C9H5N in P-1, pressurized to 1 GPa by SG4 → computed minimum vertical band gap 2.875 eV
In4Al2Sb3As3 in P-4m2, (001) biaxial strain, ε = +2.4% by PET-OMat-S (machine-learned potential) → strain energy 6.847 meV atom⁻¹, mean in-plane stress σ_∥ (positive = tensile) 1.448 GPa
monoclinic ZrO2 in P21/c, +3% shear strain between [010] and [100] by LAK (remark: doubtful) → hole effective mass (harmonic mean over directions) 2.590 mₑ
ramsdellite-type titanium dioxide, uniaxial strain ∥ [001]: -2.4% by HLE17 → computed minimum vertical band gap 2.663 eV [experimental value: unstrained TiO2 (anatase, I41/amd): smallest direct gap 3.5 eV]
Sr2Au6Ge in Fm-3m by PBEsol → formation enthalpy -0.46 eV atom⁻¹
WNi2 in Cmcm, +2% biaxial strain in the (001) plane by MS-PBEl → computed band gap 0.00 eV
AuAsS in Pca21, +3% biaxial strain in the (001) plane by rev-vdW-DF2 → computed minimum vertical band gap 0.670 eV
PdCuSb4 in P4/mmm by LDA → computed band gap 0.00 eV
Zn4N in Pm-3m by WC → DOS within ~0.2 eV of E_F 0.335 states/eV per atom
ordered Cs0.5Li0.5O4Br0.5Cl0.5 in R3m by r2SCAN (remark: doubtful) → hole effective mass (harmonic mean over directions) 4.726 mₑ
SrCa3O4 in Pm-3m by r2SCAN → formation enthalpy -3.14 eV atom⁻¹
C6H4BCl3N2Se in C2/m, at 6 GPa by rVV10 → cell volume per atom 11.5 Å³/atom [experimental value: C6H4BCl3N2Se (C2/m) at ambient pressure: volume 14.43 Å³/atom (296 K, diffraction)]
α-magnesium sesquicarbide, (001) biaxial strain, ε = +1% by r2SCAN (remark: doubtful) → hole effective mass (harmonic mean over directions) 1.232 mₑ
ZrGeO4 in I-4m2 by PBEsol → softest optical mode frequency at q = 0 (negative if unstable) 153.0 1/cm, average electronic part of the relative permittivity 4.448, static refractive index n(0) averaged over directions 2.109, birefringence (n_e − n_o) 0.020
Heusler UNi2In by PBEsol → a-axis length 6.380 Å, theoretical density 12.03 g/cc, mean nearest-neighbour distance 2.763 Å
BSiSbN4 in R3 by PET-OMat-S (machine-learned potential) → formation enthalpy -0.36 eV atom⁻¹